First-principles data

According to PBE+D3(BJ), ordered MoS1.5Se0.5 (P-6m2, #187) has a volume of 17.8 Å³/atom.

According to DFT-LDA, HfSi3O8 (P2) (+0.75% biaxial strain in the (001) plane) has a mean electron mass of 0.87 m_e.

At the DFT (PBEsol) level, Ba2LaTaO6 (barium lanthanum tantalum oxide) (Pmm2, #25) shows a lattice constant a of 4.048 Å, a lattice constant b of 7.940 Å, a lattice constant c of 5.508 Å, a density of 6.476 g/cm³, a mean distance to the nearest neighbour of 2.132 Å and a shortest distance from La to its first shell of neighbours of 2.230 Å.

According to DFT (PBEsol), silver antimony disulfide (AgSbS2) (Pmmm, #47) (ε_biax = +2.4% in the (001) plane, all other strains zero) has a density of states within about 0.2 eV of the Fermi level of 0.549 states/eV per atom, a mean Fermi velocity of 5.147 10⁵ m/s, an energy relative to the unstrained cell of 8.358 meV/atom and a mean in-plane stress, positive in tension of 2.267 GPa.

At the DFT (PBE) level, HfNbTi2O8 (hafnium niobium titanium oxide) (P-4m2, #115) shows a lattice constant a of 3.493 Å, a lattice constant c of 10.44 Å, a density of 6.454 g/cm³ and a mean distance to the nearest neighbour of 1.972 Å.

At the DFT (PBE) level, Rb2PbO3 (rubidium lead oxide) (Cmc21, #36) (under biaxial strain of -2% in the (001) plane) shows a longest distance from O to its first shell of neighbours of 2.227 Å and a strain normal to the (001) plane of 0.799 %.

According to DFT-LDA, an isolated sheet of SnBiSbTe4 (ε_biax = +3% in plane) has a computed smallest direct gap of 0.815 eV.

According to r2SCAN meta-GGA, TiSiN2O (Cc, #9) (at 8 GPa) has a volume of 12.5 Å³/atom.

At the DFT (PBEsol) level, W2MoSi6 (tungsten molybdenum silicide) (C222, #21) (ε_[001] = -1%, uniaxial) shows a lowest optical phonon at the zone centre (negative if imaginary) of 157.3 cm⁻¹.

According to DFT (PBEsol), alpha-cristobalite silicon(IV) oxide (at 10 GPa) has a lattice constant a of 4.587 Å, a lattice constant c of 6.115 Å, a density of 3.102 g/cm³, a mean distance to the nearest neighbour of 1.624 Å, a shortest distance from Si to its first shell of neighbours of 1.624 Å and a longest distance from Si to its first shell of neighbours of 1.630 Å. Measurements on SiO2 (cristobalite, P41212) at ambient pressure find a density of 2.26 g/cm³ (X-ray density, phase in fly ash sintered at 1200 C, X-ray diffraction). Measurements on SiO2 (low cristobalite, P41212) at ambient pressure find a = 4.973, c = 6.927 Å (from used silica brick, X-ray diffraction).

According to DFT (PBEsol), niobium monophosphide (NbP) (I41md, #109) (ε_biax = +1.5% in the (100) plane, all other strains zero) has a mean distance to the nearest neighbour of 2.543 Å, a shortest distance from Nb to its first shell of neighbours of 2.540 Å and a longest distance from Nb to its first shell of neighbours of 2.548 Å.

At the PBE+U level, NaLiNiF4 (sodium lithium nickel fluoride) (P4122, #91) shows a computed gap between filled and empty bands at the mesh's k-points, which can be wider than the band gap (0 if under 0.1 eV) of 5.49 eV.

At the r2SCAN meta-GGA level, SiGe (P3m1) shows a density of 3.927 g/cm³, a mean distance to the nearest neighbour of 2.398 Å, a lattice constant a of 3.914 Å, a lattice constant c of 60.99 Å and a mean distance from the Ge site to its 4 nearest neighbours of 2.400 Å.

According to r2SCAN meta-GGA, Ti2WSi2Ge4 (C2, #5) has a shortest distance from W to its first shell of neighbours of 2.604 Å and a longest distance from W to its first shell of neighbours of 2.800 Å.

According to DFT (PBEsol), strontium titanium trioxide (SrTiO3) (P4mm, #99) has a volume of 11.8 Å³/atom. In experiments on SrTiO3 (Pm-3m), the volume is 11.91 Å³/atom (diffraction).

At the DFT (PBEsol) level, CrNbCSi (R3m) (at 3 GPa) shows a change in volume of -1.458 %.

At the r2SCAN meta-GGA level, C7Sn (P3m1) shows an energy of formation of 0.94 eV/atom.

According to rSCAN, PbFCl-type yttrium oxide chloride has a computed band gap of 5.64 eV.

According to DFT (PBEsol), ZrC (Fm-3m) (on the lattice of NbC) has a mean distance to the nearest neighbour of 2.224 Å and a mean distance from the Zr site to its 6 nearest neighbours of 2.224 Å.

At the MS2 level, an isolated sheet of GST-124 (GeSb2Te4) shows a computed smallest direct gap of 0.538 eV.

According to HSE06@PBE, tungsten triselenide (WSe3) (P4/ncc, #130) (under biaxial strain of -0.5% in the (001) plane) has a computed smallest direct gap of 0.805 eV.

At the MACE-MPA-0 (machine-learned potential) level, ScCrH2 (Pmmm) (-1% uniaxial strain along [001]) shows a volume of 10.4 Å³/atom.

According to MACE-MPA-0 (machine-learned potential), Pb2TeSe5 (C2/c) has a volume of 30.2 Å³/atom.

At the DFT (PBE) level, NbAlC2 (niobium aluminum carbide) (P3m1, #156) shows a volume of 12.5 Å³/atom.